DFT results

r²SCAN+rVV10 predicts that K3SmTm2S6 (space group C2/m) has a mean atomic volume of 25.3 A^3/atom.

r2SCAN gives tetragonal Co₂NiInN (space group P4/mmm, No. 123) a mean atomic volume of 11.2 A^3/atom.

r2SCAN gives orthorhombic ScZrAl₂ (space group Cmmm, No. 65) a mean atomic volume of 19.3 A^3/atom.

r2SCAN gives ErPt2Si (space group Pnma) a mean atomic volume of 17.1 A^3/atom.

r2SCAN gives orthorhombic Mn₁₄CoRu (space group Cmmm, No. 65) a mean atomic volume of 14.2 A^3/atom.

r²SCAN+U predicts that Cu6SnO8 (space group Fm-3m) has a mean atomic volume of 12.8 A^3/atom.

r²SCAN+rVV10 gives monoclinic C₆H₁₄Cl₂CuN₆O₄ (space group P2₁/c, No. 14) a mean atomic volume of 9.4 A^3/atom. Measurements on it find a volume of 9.93 Å³/atom (293 K, diffraction).

r2SCAN predicts that trigonal Sr₃Al₂ZrO₉ (space group P3̄m1, No. 164) has a mean atomic volume of 12.0 A^3/atom.

r2SCAN predicts that Ir4Ge5 (space group P-4c2) has a mean atomic volume of 16.2 A^3/atom.

r2SCAN gives La3Mg4 (space group I4/mmm) a mean atomic volume of 29.4 A^3/atom.

r2SCAN gives orthorhombic Ag₂CuF₄ (space group Cmmm, No. 65) a mean atomic volume of 13.3 A^3/atom.

r²SCAN+rVV10 gives orthorhombic RbAu₂As (space group Cmcm, No. 63) a mean atomic volume of 29.5 A^3/atom.

r²SCAN+rVV10 gives orthorhombic La₁₀NiSb₅ (space group Pmc2₁, No. 26) a mean atomic volume of 31.6 A^3/atom.

r2SCAN gives tetragonal BaGa₃Al (space group I4mm, No. 107) a mean atomic volume of 22.7 A^3/atom.

r2SCAN predicts that orthorhombic ZrTi₂ (space group Cmcm, No. 63) has a mean atomic volume of 19.3 A^3/atom.

r2SCAN predicts that Y3PdGa3Ge2 (space group P-62m) has a mean atomic volume of 19.9 A^3/atom.

r²SCAN+U+rVV10 predicts that monoclinic V₂Br₃Cl (space group C2/m, No. 12) has a mean atomic volume of 24.9 A^3/atom.

r²SCAN+rVV10 predicts that orthorhombic InSn₄Te₅ (space group Immm, No. 71) has a mean atomic volume of 31.3 A^3/atom.

r2SCAN gives orthorhombic Au₃ZnAl (space group Cmcm, No. 63) a mean atomic volume of 16.1 A^3/atom.

r²SCAN+U predicts that triclinic AcPuO₄(OH)₂ (space group P1̄, No. 2) has a mean atomic volume of 12.7 A^3/atom.

r2SCAN gives monoclinic Rb₂PmTbO₄ (space group P2/m, No. 10) a mean atomic volume of 17.9 A^3/atom.

r2SCAN predicts that La2CoRhN (space group P4/mmm) has a mean atomic volume of 19.4 A^3/atom.

r²SCAN+rVV10 predicts that monoclinic HgAu₂Se₂ (space group C2/m, No. 12) has a mean atomic volume of 25.9 A^3/atom.

r2SCAN gives Ni5Pt (space group Cm) a mean atomic volume of 11.5 A^3/atom.